Experiment gives Co2Si (Pnma) a volume of 10.89 Å³/atom (diffraction). According to GFN1-xTB (tight binding), Co2Si (space group P63/mmc) has a V/N of 10.9 Å3/atom.
According to LDA, tetragonal barium zirconium titanium oxide Ba2ZrTiO6 (space group #99) has a formation enthalpy of -3.60 eV atom⁻¹.
At the PET-MAD-S 1.6 (machine-learned potential) level, trigonal ordered In0.5Ga0.5As (space group #156) shows a formation enthalpy of -0.37 eV atom⁻¹.
At the PBEsol level, monoclinic zirconium niobium oxide ZrNbO4 (space group #4) shows a mass density of 6.163 g/cm3, an average nearest-neighbor distance ⟨dNN⟩ of 2.064 Å, a lattice constant a of 5.063 Å, a b-axis lattice constant of 5.113 Å, a c-axis lattice parameter of 5.275 Å and a conventional-cell β of 101.7 °.
According to MACE-MPA-0 (machine-learned potential), trigonal PtFe2 intermetallic (space group #164) has a formation enthalpy of -0.01 eV atom⁻¹.
At the optB88-vdW level, orthorhombic niobium tungsten molybdenum selenide NbW2MoSe8 (space group #44) (remark: doubtful) shows a density of states within about 0.4 eV of the Fermi energy of 0.285 states/eV per atom.
At the MACE-MPA-0 (machine-learned potential) level, tetragonal CrAu4 intermetallic (space group #87) (+1% uniaxial strain along [100]) shows an energy difference ΔE with respect to the unstrained lattice of 0.392 meV atom⁻¹ and a tension-positive uniaxial stress of 0.720 GPa.
At the PBE level, Sr2ZrTiO6 (space group Amm2) (started as Amm2) shows an incompressibility of 123 GPa.
At the PBEsol level, TiW (space group Pm-3m) shows a V/N of 15.5 Å3/atom.
At the LDA level, orthorhombic platinum cobalt nickel silicide PtCoNiSi6 (space group #44) shows a formation enthalpy of -0.54 eV atom⁻¹.
At the r2SCAN level, rhombohedral Ag3SBr (space group #146) shows a CBM effective mass of 0.22 m₀.
At the PBEsol level, HfSi4C5 (space group I-4) shows a harmonic average of the effective mass of holes over crystal directions of 1.253 m₀, a Hill-averaged shear modulus GH of 105.8 GPa, a Young's modulus E in the Hill approximation of 270.4 GPa, a C11 of 319.1 GPa and a C12 of 131.6 GPa.
According to HSE06@PBE, tetragonal Bi2O2Se (space group #139) (at 1.5 GPa) has a calculated min. direct gap of 2.174 eV.
According to LDA, rhombohedral Cu3Zn intermetallic (space group #166) has a lattice constant a of 2.541 Å, a c-axis lattice parameter of 24.56 Å, a mass density of 9.283 g/cm3 and an average nearest-neighbor distance ⟨dNN⟩ of 2.500 Å.
At the PBE+D3(BJ) level, trigonal WMoS2Se2 (space group #156) (-0.75% biaxial strain in the (0001) plane) shows a V/N of 18.3 Å3/atom.
At the PET-OMat-S (machine-learned potential) level, tetragonal hafnium zirconium cobalt boride HfZrCo6B (space group #99) (-2.4% biaxial strain in the (100) plane) shows a V/N of 11.7 Å3/atom.